formula, space group, system, method, remark, result, lab value
O4PbU, Pbcm, "sulfur substitutional on oxygen (2-fold site), 6.25% S", PBEsol0, -, calculated maximum bandgap in the neighbourhood of the Fermi energy 3.639 eV; calculated ε(lowest unoccupied) − ε(highest occupied) 3.639 eV, -
Mg3O6Sn2Zn, Pm, "fluorine substitutional on oxygen (next to 1 Mg and 3 Sn), 1 in 24", rVV10, -, calculated maximum bandgap in the neighbourhood of the Fermi energy 1.172 eV; calculated ε(lowest unoccupied) − ε(highest occupied) 0.000 eV, -
wurtzite ZnTe, P63mc, -, M08-SO, -, calculated maximum bandgap in the neighbourhood of the Fermi energy 4.041 eV; calculated ε(lowest unoccupied) − ε(highest occupied) 4.041 eV, "ZnTe (P63mc): band gap = 2.3 eV (nanostructure, micro-photoluminescence of single nanowires at room temperature)"
Ba2O6SnTi, Fm-3m, "neutral titanium self-interstitial, 40-atom cell", DFT-PBEsol, "doubtful: the moment doesn't fit the electron count, so bands are partly filled on this k-mesh", calculated maximum bandgap in the neighbourhood of the Fermi energy 1.087 eV; calculated ε(lowest unoccupied) − ε(highest occupied) 0.000 eV, -
O4Pb3, Pbam, "nickel substitutional on lead (site 1 of 2), 1 in 12", HSEsol, -, calculated maximum bandgap in the neighbourhood of the Fermi energy 1.361 eV; calculated ε(lowest unoccupied) − ε(highest occupied) 1.361 eV, "undoped O4Pb3 (red lead, P42/mbc): band gap = 2.14 eV"
In2S3, R-3c, "Ge substituting for S, 1 in 18", DFT-HSE06, -, calculated maximum bandgap in the neighbourhood of the Fermi energy 0.201 eV, "undoped In2S3 (β, I41/amd): band gap = 2.1 eV (indirect)"
Ba2LaNbO6, R-3, "molybdenum substitutional on niobium, 1 in 4", DFT-r2SCAN, -, calculated maximum bandgap in the neighbourhood of the Fermi energy 2.342 eV; calculated ε(lowest unoccupied) − ε(highest occupied) 0.290 eV, -
AsB8N3P4, Pmm2, -, DFT-r2SCAN, -, calculated maximum bandgap in the neighbourhood of the Fermi energy 0.776 eV; calculated ε(lowest unoccupied) − ε(highest occupied) 0.776 eV, -
β-H3KSi, Pnma, "neutral hydrogen self-interstitial, 40-atom cell", GW (G0W0@r2SCAN), -, calculated maximum bandgap in the neighbourhood of the Fermi energy 1.880 eV; calculated ε(lowest unoccupied) − ε(highest occupied) 1.880 eV, -
Mg6SnO8, Fm-3m, "S substituting for O (6-fold site), 6.25% S", DD-r2SCANH, -, calculated maximum bandgap in the neighbourhood of the Fermi energy 6.730 eV; calculated ε(lowest unoccupied) − ε(highest occupied) 6.730 eV, -
FMg3Nb2O7, Cm, far pair, DSH, doubtful, calculated maximum bandgap in the neighbourhood of the Fermi energy 3.611 eV, -
CSi, -, "phosphorus substitutional on silicon in a sheet, 4.17% P", DFT-PBEsol, -, calculated maximum bandgap in the neighbourhood of the Fermi energy 1.910 eV; calculated ε(lowest unoccupied) − ε(highest occupied) 0.282 eV, -
alpha-CdP2, -, -, DFT-HSE06, -, calculated maximum bandgap in the neighbourhood of the Fermi energy 2.128 eV; calculated ε(lowest unoccupied) − ε(highest occupied) 2.128 eV, "CdP2 (P43212): band gap = 2.02 eV (single crystal, 293 K)"
Pb5STe4, C2/m, "sodium substitutional on lead (next to 6 Te), 1 in 15", revTPSS, -, calculated maximum bandgap in the neighbourhood of the Fermi energy 0.874 eV; calculated ε(lowest unoccupied) − ε(highest occupied) 0.000 eV, -
Cl2MoO2, -, "hydrogen substitutional on oxygen (site 2 of 2) in a sheet, 1 in 8", DFT-HSE06, -, calculated maximum bandgap in the neighbourhood of the Fermi energy 1.657 eV; calculated ε(lowest unoccupied) − ε(highest occupied) 1.657 eV; total spin moment per cell 1 μB, -
Ag3F7Si, Cm, "lead substitutional on silver (3-fold site), 1 in 9", DFT-HSE06, -, calculated maximum bandgap in the neighbourhood of the Fermi energy 2.718 eV; calculated ε(lowest unoccupied) − ε(highest occupied) 0.000 eV, -
Sb2Se5Sn2, P-3m1, "sulfur substitutional on selenium (next to 3 Sb), 20% S", DFT-HSE06, -, calculated maximum bandgap in the neighbourhood of the Fermi energy 0.502 eV; calculated ε(lowest unoccupied) − ε(highest occupied) 0.502 eV, -
Co2Mn3O8, C2/m, -, DFT-HSE06, -, calculated maximum bandgap in the neighbourhood of the Fermi energy 2.500 eV; calculated ε(lowest unoccupied) − ε(highest occupied) 2.500 eV; largest atomic spin magnetic moment 2.728 μB, -
MnS4Y2, Cmc21, "neutral sulfur vacancy (site 3 of 4), 28-atom cell", DFT-HSE06, "not the ground state; doubtful: the moment doesn't fit the electron count, so bands are partly filled on this k-mesh", calculated maximum bandgap in the neighbourhood of the Fermi energy 1.071 eV; calculated ε(lowest unoccupied) − ε(highest occupied) 0.000 eV; total spin moment per cell 18.5 μB; largest atomic spin magnetic moment 4.494 μB, -
orthorhombic AgCNS, -, "tungsten substitutional on silver, 12.5% W", HSE12, "doubtful: a hybrid seldom loses a moment, so this one has probably kept a false state from its start", calculated maximum bandgap in the neighbourhood of the Fermi energy 1.921 eV; calculated ε(lowest unoccupied) − ε(highest occupied) 0.000 eV; total spin moment per cell 0.000 μB; largest atomic spin magnetic moment 0.000 μB, "AgCNS (C2/c): band gap = 3.4 eV (powder, nanostructure, diffuse reflectance)"
As2Ga3InSb2, C2, "aluminum substitutional on indium, 1 in 4", B3LYP, -, calculated maximum bandgap in the neighbourhood of the Fermi energy 0.975 eV; calculated ε(lowest unoccupied) − ε(highest occupied) 0.975 eV, -
ilmenite-type GeMgO3, -, "copper substitutional on magnesium, 1 in 8", DFT-PBEsol, -, calculated maximum bandgap in the neighbourhood of the Fermi energy 2.173 eV; calculated ε(lowest unoccupied) − ε(highest occupied) 0.000 eV, "undoped GeMgO3 (Pbca): optical gap = 5.68 eV (polycrystal, 295 K, diffuse reflectance)"
Cd4Hg2SSe5, R3, "arsenic substitutional on mercury (site 1 of 2), 1 in 4", DFT-HSE06, -, calculated maximum bandgap in the neighbourhood of the Fermi energy 1.351 eV; calculated ε(lowest unoccupied) − ε(highest occupied) 0.000 eV, -
SeO2, Pmc21, "Pb substituting for Se (site 2 of 2), 6.25% Pb", DD-r2SCANH+SOC, doubtful, calculated maximum bandgap in the neighbourhood of the Fermi energy 2.815 eV, -